Calculated properties

With LAK, we obtain for a sheet of alpha-GeSe [Pnma] (3 layers) a VBM depth below vacuum of 4.65 eV. Experimentally, GeSe (orthorhombic (GeS-type, Pnma)) has an ionisation energy of 5.47 eV (photoemission).